Simulation summary

Within DFT-PBE, In3AlO6 (R3, No. 146) (remark: without LO-TO splitting) is found to have a highest optical phonon frequency at Γ of 607 cm-1.

Within DFT-PBEsol, Lu2InGaO6 (P-6m2, No. 187) (remark: without LO-TO splitting) is found to have a highest optical phonon frequency at Γ of 683 cm-1.

Within DFT-PBE, PbSiGe2 (P3m1) (-1.5% uniaxial strain along [0001]) is found to have an electronic density of states near the Fermi level (within about 0.2 eV) of 0.139 states/eV per atom, an energy relative to the unstrained structure of 1.907 meV atom⁻¹ and a stress along the uniaxial loading direction (positive for tension) of -1.400 GPa.

Within revTPSS, B2 CoTi is found to have an average Fermi velocity of 3.949 10⁵ m/s and a maximum local spin moment of 1.007 μB.

Within r²SCAN+rVV10, galena (PbS) (Fm-3m, No. 225) is found to have an effective mass of electrons of 0.16 m0. Experimentally, it has an electron mass of 0.1 m_e.

Within PBE0@PBE, InAlSb2 (R3m, No. 160) is found to have a calculated E_gap of 1.40 eV.

NiAu (R-3m, No. 166) ((0001)-plane biaxial strain: -1%) was studied in MACE-MPA-0 (machine-learned potential), where its mean atomic volume equals 14.6 A^3/atom.

Within DFT-PBEsol, Mn3Ag2Al5 (P4/mmm, No. 123) is found to have a calculated density of 6.092 g/cm³, an average nearest-neighbor distance of 2.631 Å, a lattice parameter along the a axis of 2.787 Å and an average Al-site bond length (12 nearest neighbors) of 2.715 Å.

Within RPBE, Pb4SnSe5 (I4/mmm, No. 139) ((001) in-plane biaxial strain of +2%, no out-of-plane cell relaxation) is found to have a calculated smallest direct gap of 0.526 eV.

Within DFT-PBE, L12 Fe3Ni (Pm-3m, No. 221) is found to have a net magnetic moment μ of 1.54 Bohr magnetons per atom.

Within PET-OMat-S (machine-learned potential), SrGa2As2 (P21/c, No. 14) is found to have a mean atomic volume of 25.1 A^3/atom.

Within RPBE, MnPd (R-3m, No. 166) (remark: not the ground state) is found to have a mean atomic volume of 15.8 A^3/atom. Measurements on MnPd (P4/mmm) find a volume of 14.84 Å³/atom (diffraction).